First-principles data

With r2SCAN, we obtain for ReB2-type MnB2 (space group P63/mmc) a bulk modulus B of 261 GPa. Experiment gives MnB2 (P6/mmm) a bulk modulus of 169.9 GPa (powder, X-ray diffraction in a diamond anvil cell). Calculations on Zn₂₄Ir₂₄B (space group #6) (slab: large) with RPBE (remark: −1.49 eV on another face) yield a RPBE adsorption energy of Cl of -0.83 eV.